PbZn3STe3 [R3m, rhombohedral] by HSE06 => computed band gap 0.72 eV
Cd3HgZn2Te6 [Cm], +2% biaxial strain in the (100) plane by r2SCAN+SOC => computed band gap 0.59 eV
gold cadmium iodide Au2CdI4 [I-42m, tetragonal] by r²SCAN => computed band gap 1.25 eV
ordered CdGeAs0.5P1.5 [C2, monoclinic], under uniaxial strain of +2% in the [100] direction by HSE06 => computed band gap 1.30 eV
intermetallic Sc2HfRu2 [P-3m1, trigonal] by r²SCAN => computed band gap 0.00 eV
intermetallic NbNi2 [Cmcm, orthorhombic], ε_biax = +1.6% in the (001) plane, all other strains zero by LAK => computed band gap 0.00 eV
Ru3As7P5 [P1, triclinic], under uniaxial strain of +3% in the [010] direction by PBE0 => computed band gap 1.99 eV
ordered Sn0.5Ge0.2Si0.3 [Imm2, orthorhombic], biaxial ε_∥ = -1.6%, (100) plane by SCAN => computed band gap 0.00 eV
intermetallic Na2Rh [Fm-3m, cubic], under an applied pressure of 4 GPa by r2SCAN+SOC => computed band gap 0.00 eV
Cu2CdIn2Se3S2 [Cm, monoclinic] by GW (G₀W₀@HSE06) => computed band gap 0.76 eV
ordered BeZnTe0.5Se1.5 [C2, monoclinic] by PBEsol+D3 => computed band gap 1.96 eV
intermetallic V5Pd [Cmmm, orthorhombic], -2.25% uniaxial deformation along [001], cell otherwise fixed by HSE06 => computed band gap 0.00 eV
SrCaPt3Zn [R3m], at 15 GPa by HSE06 => computed band gap 0.00 eV
intermetallic Sc3CdGa2 [P4/mmm, tetragonal] by HSE06 => computed band gap 0.00 eV
ordered Cd0.2Zn0.8S0.6Te0.4 [R3m, rhombohedral] by MVS => computed band gap 1.44 eV
intermetallic AgCuIn2 [I4/mmm, tetragonal] by HISS => computed band gap 0.00 eV
titanium gold arsenide Ti6AuAs2 [P-62m, hexagonal] by WC => computed band gap 0.00 eV
Ag2MnGeS4 [I-4, tetragonal] by HISS => computed band gap 2.96 eV
ordered Ge0.25Si0.75 [P2/m, monoclinic] by HSE06 => computed band gap 0.75 eV
In6N3PAs2 [P31m, trigonal] by HSE06 => computed band gap 0.00 eV
monoclinic cobalt diarsenide, under uniaxial strain of +0.5% in the [010] direction by LC-ωPBE => computed band gap 3.87 eV; vs observed: unstrained CoAs2 (P21/c): band gap = 0.35 eV (thermal gap, approximate)
ordered TaW0.5Mo0.5C [Pm, monoclinic] by HSE06 => computed band gap 0.00 eV
Sr6S5Se [C2/m], +0.75% biaxial strain in the (001) plane by DSH => computed band gap 4.23 eV
intermetallic TiPt2Ni [I4/mmm, tetragonal] by HISS => computed band gap 0.00 eV
magnesium orthosilicate [P-3m1, trigonal] by evGW0@r2SCAN => computed band gap 8.08 eV; vs observed: Mg2SiO4 (forsterite, Pnma): band gap = 8.4 eV (single crystal)
zinc aluminum oxide Zn2Al2O5 [Ima2, orthorhombic] by DD-r2SCANH => computed band gap 5.34 eV
yttrium niobate [I41/amd, tetragonal] by r2SCANh => computed band gap 5.47 eV; vs observed: YNbO4 (C2/c): band gap = 4.4 eV (transmittance)
sodium disulfide [Immm, orthorhombic] by HSE06 => computed band gap 2.18 eV
intermetallic RhAlCu4 [P4/mmm, tetragonal] by HSE06 => computed band gap 0.00 eV
tantalum(V) oxide [C2/m, monoclinic], biaxial ε_∥ = +1%, (100) plane by HSE06 => computed band gap 4.17 eV; vs observed: Ta2O5 (phase not stated): band gap = 4.0 eV (n-type)
Rb2AuBr3Cl [Amm2, orthorhombic] by MS-B86bl => computed band gap 0.00 eV
rubidium scandium sulfide RbScS2 [R-3m, rhombohedral] by WC => computed band gap 1.63 eV